## KAg<sub>2</sub>PS<sub>4</sub> (No. 121)
GW (G0W0@PBE) results
calculated band gap: 2.24 eV
lab value: optical gap 2.92 eV (at an unstated temperature, from a Tauc plot)

## spinel MgAl<sub>2</sub>S<sub>4</sub>
PET-OMat-S (machine-learned potential) results
formation energy: -1.19 eV/atom

## β-CuAlO<sub>2</sub>, +1% equibiaxial strain in (010)
rigid-ion Morse (force field) results
remark: doubtful: it relaxed to a cell whose proportions differ from the given one's by over 8%
energy relative to the unstrained cell: 1.094 meV/atom
mean in-plane stress, positive in tension: 1.962 GPa

## Na2MnVF7 (Imma)
PBE+U results
lattice constant a: 7.530 Å
lattice constant b: 10.76 Å
lattice constant c: 7.689 Å

## YSn2Pb (P4/mmm)
DFT (LDA) results
formation energy: -0.45 eV/atom

## Cs<sub>2</sub>HgInF<sub>6</sub> (No. 225), P = 3 GPa
DFT-PBEsol results
density of states at the Fermi level: 0.224 states/eV per atom

## YSi<sub>2</sub>NbO<sub>8</sub> (No. 119)
DFT-PBEsol results
calculated band gap: 2.51 eV

## CsS<sub>2</sub> (No. 139)
DFT-PBE results
density of states within about 0.2 eV of the Fermi level: 1.589 states/eV per atom
mean Fermi velocity: 1.727 10⁵ m/s

## CsLiTa<sub>2</sub>O<sub>6</sub> (No. 155), at the lattice parameters of RbLiTa<sub>2</sub>O<sub>6</sub>
DFT-PBEsol results
mean distance to the nearest neighbour: 2.109 Å
mean distance from the Cs site to its 12 nearest neighbours: 2.807 Å

## TiGe (F-43m)
GW (G0W0@PBE) results
calculated smallest direct gap: 0.490 eV

## SrCaTi<sub>2</sub>O<sub>6</sub> (No. 99), at the lattice parameters of SrPbTi<sub>2</sub>O<sub>6</sub>
DFT-r2SCAN results
calculated smallest direct gap: 2.810 eV

## VRuNb<sub>2</sub>O<sub>8</sub> (No. 71), -2% equibiaxial strain in (001)
DFT-PBEsol results
remark: doubtful
lattice constant a: 5.785 Å
lattice constant b: 6.503 Å
lattice constant c: 6.743 Å
density: 6.097 g/cm³
mean distance to the nearest neighbour: 1.942 Å
shortest distance from Ru to its first shell of neighbours: 1.995 Å

## beta-Si<sub>3</sub>N<sub>4</sub>
PET-MAD-S 1.6 (machine-learned potential) results
volume: 10.4 Å³/atom
lab value: volume 10.42 Å³/atom (diffraction)

## TaWCo<sub>6</sub> (No. 123)
SevenNet-0 (machine-learned potential) results
elastic constant C44: 98.93 GPa
Poisson's ratio (Hill average): 0.369
longitudinal speed of sound in a polycrystal: 5.302 km/s
transverse speed of sound in a polycrystal: 2.413 km/s
elastic Debye temperature: 354.7 K

## MgSn3O4 (P4mm), at 6 GPa
PBE+D3(BJ) results
lattice constant a: 3.825 Å
lattice constant c: 8.206 Å
density: 6.146 g/cm³
mean distance to the nearest neighbour: 2.123 Å
shortest distance from Mg to its first shell of neighbours: 1.961 Å
longest distance from Mg to its first shell of neighbours: 1.961 Å

## SnSiO4 (P2), +2% biaxial strain in the (001) plane, other dimensions held
GLLB-SC results
calculated band gap: 5.64 eV

## Ga4TeSeS2 (P3m1), +0.8% biaxial strain in the (0001) plane
DFT (LDA) results
volume: 24.0 Å³/atom

## orthorhombic tridymite (SiO<sub>2</sub>) (No. 20), uniaxial [100] strain of -0.5%
DFT-PBE results
electron effective mass: 0.55 m_e
lab value: SiO2 (amorphous): electron mass 0.5 m_e (film, tunnelling effective mass, thermally grown thin oxide, Fowler-Nordheim tunnelling)

## SnGeTe4 (P-3m1)
r2SCAN+rVV10 results
remark: doubtful
density of states within about 0.2 eV of the Fermi level: 0.638 states/eV per atom

## Ni<sub>3</sub>IrGe<sub>2</sub>Si<sub>2</sub> (No. 107), uniaxial [110] strain of -3%
DFT-r2SCAN results
density of states within about 0.2 eV of the Fermi level: 0.207 states/eV per atom

## glaserite K<sub>3</sub>NaS<sub>2</sub>O<sub>8</sub>, P = 2.5 GPa
DFT-PBEsol results
lattice constant a: 5.555 Å
lattice constant c: 7.150 Å
density: 2.889 g/cm³
mean distance to the nearest neighbour: 1.785 Å
shortest distance from K to its first shell of neighbours: 2.531 Å
longest distance from K to its first shell of neighbours: 2.812 Å
lab value: K3NaS2O8 (aphthitalite, P-3m1) at ambient pressure: a = 5.66, c = 7.3 Å; K3NaS2O8 (glaserite (aphthitalite), P-3m1) at ambient pressure: density 2.7 g/cm³

## TiS (No. 166)
DFT-PBE results
remark: doubtful: it includes the strain energy of another functional's geometry
formation energy: -1.35 eV/atom
lab value: TiS (P63/mmc): formation enthalpy -65 kcal/mol (298 K)

## frankdicksonite (BaF<sub>2</sub>), uniaxial [111] strain of -0.8%
PET-OMat-S (machine-learned potential) results
volume: 20.6 Å³/atom
lab value: unstrained BaF2 (Fm-3m): volume 19.86 Å³/atom (diffraction)

## MgTiO3 (R3c), on the lattice of MgSiO3
DFT-PBE results
static dielectric constant: 17.7
lab value: unstrained MgTiO3 (R-3): static permittivity 17 (ceramic, at 5 GHz)